DFT-PBEsol gives Os2CuAu2Al3 in P4/mmm a theoretical band gap of 0.00 eV.
DD-r²SCANH with spin-orbit coupling predicts that KSrBiO₃ in #147 has a theoretical band gap of 5.28 eV.
DFT-PBEsol predicts that Ca2Pt2Al in C2/c has a theoretical band gap of 0.00 eV.
HSE06 with spin-orbit coupling predicts that LiZnSb in #216 has a theoretical band gap of 0.91 eV.
DD-r²SCANH with spin-orbit coupling gives Ga₃SbP₂ in #44 a theoretical band gap of 1.38 eV. In experiments on Ga3SbP2 (alloy, F-43m), the band gap is 1.7 eV (film, spectroscopic ellipsometry).
DFT-HSE06 predicts that Li₃InN₂ in #206 has a theoretical band gap of 2.34 eV.
DFT-HSE06 gives Hg₄Cl₃ in #12 a theoretical band gap of 2.37 eV.
DFT-HSE06 predicts that AlTh2SiN5 in Ima2 has a theoretical band gap of 2.85 eV.
DFT-HSE06 gives PtO₂ in #12 a theoretical band gap of 2.54 eV. In experiments on PtO2 (P-3m1), the band gap is 1.8 eV (nanostructure, quoted from Jin et al.).
GW (G₀W₀@r²SCAN) predicts that CsYTe₂ in #166 (start: r²SCAN) has a theoretical band gap of 2.60 eV.
DFT-r2SCAN predicts that GeSi₂C₃ in #36 has a theoretical band gap of 2.73 eV.
GW (G₀W₀@r²SCAN) predicts that YInS₂ in #166 (start: r²SCAN) has a theoretical band gap of 1.92 eV.
DFT-r2SCAN predicts that Li₃IrPd₂ in #123 has a theoretical band gap of 0.00 eV.
DFT-r2SCAN gives Ca2WO2N2 in Imma a theoretical band gap of 2.62 eV.
DFT-r2SCAN predicts that NaNbWO₆ in #146 has a theoretical band gap of 2.85 eV.
DFT-HSE06 predicts that ordered Sc₀.₅Ga₀.₅N in #26 has a theoretical band gap of 3.67 eV.